Simulation summary

2H-CuAlO2 [P63/mmc], at 4 GPa; DFT-PBEsol; static relative permittivity: 10; vs expt.: CuAlO2 (R-3m) at ambient pressure: static permittivity 9.3 (single crystal, in the basal plane, infrared reflectance and fringe fit)
SrPbTi2O6 [P4/mmm], at 6 GPa; PET-OMAD-S (machine-learned potential); mean atomic volume: 12 A^3/atom